DFT results

Q: What does r²SCAN give for ordered CdS0.25Te0.75 (Pmm2)?
A: The bulk elastic modulus is 44 GPa.

Task: estimate the r²SCAN+rVV10 result for potassium trichlorocadmate (KCdCl3) (Pm-3m).
Answer: bulk elastic modulus 39 GPa

Q: What does GGA-PBE give for Ta4C (Pm-3m)?
A: The bulk elastic modulus is 233 GPa.

Q: What does GFN1-xTB (tight binding) give for Ge5C3 (Pmm2)?
A: The bulk elastic modulus is 121 GPa.

Q: What does SevenNet-0 (machine-learned potential) give for In3Br2I (P-6m2)?
A: The bulk elastic modulus is 12 GPa.

Task: estimate the GGA-PBEsol result for CsKPdF6 (F-43m).
Answer: bulk elastic modulus 16 GPa

Q: What does MACE-MPA-0 (machine-learned potential) give for Lu2PN (P4/mmm)?
A: The bulk elastic modulus is 135 GPa.

Q: What does SevenNet-0 (machine-learned potential) give for Mn3CoCu2Al6 (P4/mmm)?
A: The bulk elastic modulus is 130 GPa.

Task: estimate the GGA-PBE result for LaYTa2O8 (C2).
Answer: bulk elastic modulus 133 GPa

Task: estimate the GGA-PBEsol result for Pb3SSe2 (P-3m1).
Answer: bulk elastic modulus 56 GPa

Task: estimate the Tersoff (force field) result for elemental silicon (Si).
Answer: bulk elastic modulus 99 GPa
Experiment gives it a bulk modulus of 97.8 GPa.

Q: What does LDA give for B2 ScCd?
A: The bulk elastic modulus is 86 GPa.

Task: estimate the PET-OMAD-S (machine-learned potential) result for Pt2InBi (Pmn21) (remark: doubtful: it relaxed to a cell whose proportions differ from the given one's by over 8%).
Answer: bulk elastic modulus 117 GPa

Task: estimate the GGA-PBE result for rock-salt InN (Fm-3m).
Answer: bulk elastic modulus 161 GPa
Experiment gives InN (Fm-3m) a bulk modulus of 170 GPa (rocksalt).

Q: What does rVV10 give for 2H-WTe2 (P63/mmc)?
A: The bulk elastic modulus is 41 GPa.

Q: What does GGA-PBEsol give for Ga3NAs2 (Imm2)?
A: The bulk elastic modulus is 90 GPa.

Q: What does GGA-PBEsol give for vacancy-ordered double perovskite Cs2TeCl6 (Fm-3m)?
A: The bulk elastic modulus is 11 GPa.

Q: What does GGA-PBEsol give for RuCuAl2 (P4/mmm)?
A: The bulk elastic modulus is 178 GPa.

Task: estimate the MACE-MPA-0 (machine-learned potential) result for Ba3NP (Pm-3m).
Answer: bulk elastic modulus 37 GPa

Task: estimate the LDA result for Mg2PI (P3m1).
Answer: bulk elastic modulus 29 GPa

Q: What does GGA-PBE give for Zn2PbP2 (P-4m2)?
A: The bulk elastic modulus is 66 GPa.

Task: estimate the MACE-MPA-0 (machine-learned potential) result for ordered Li0.75Na0.25 (Fm-3m).
Answer: bulk elastic modulus 11 GPa

Task: estimate the r²SCAN result for Ga4P2AsSb (Cm).
Answer: bulk elastic modulus 72 GPa

Task: estimate the SevenNet-l3i5 (machine-learned potential) result for AuCu9In2 (P3m1).
Answer: bulk elastic modulus 107 GPa

Task: estimate the GGA-PBEsol result for thallous chloride (TlCl) (Fm-3m).
Answer: bulk elastic modulus 24 GPa
Experimentally, TlCl (cubic, Pm-3m) has a bulk modulus of 23.6 GPa (single crystal, 293 K, from single-crystal elastic constants).

Task: estimate the GGA-PBEsol result for NaAgCl2 (P4/mmm).
Answer: bulk elastic modulus 42 GPa

Q: What does PET-OMat-S (machine-learned potential) give for NiAg2 (Immm)?
A: The bulk elastic modulus is 114 GPa.

Q: What does rev-vdW-DF2 give for wurtzite boron monophosphide?
A: The bulk elastic modulus is 164 GPa.
When BP (F-43m) is measured, the bulk modulus is 169 GPa.

Q: What does EAM (force field) give for Al2NiAg (R3m) (remark: doubtful: it relaxed to a cell whose proportions differ from the given one's by over 8%)?
A: The bulk elastic modulus is 107 GPa.

Task: estimate the SevenNet-0 (machine-learned potential) result for anatase (titania).
Answer: bulk elastic modulus 177 GPa
In the lab, it shows a bulk modulus of 179 GPa (anatase).

Task: estimate the GGA-PBE result for Sc4Ti3O12 (R-3).
Answer: bulk elastic modulus 182 GPa

Q: What does SevenNet-0 (machine-learned potential) give for Ba2PbHfO6 (P4/mmm)?
A: The bulk elastic modulus is 122 GPa.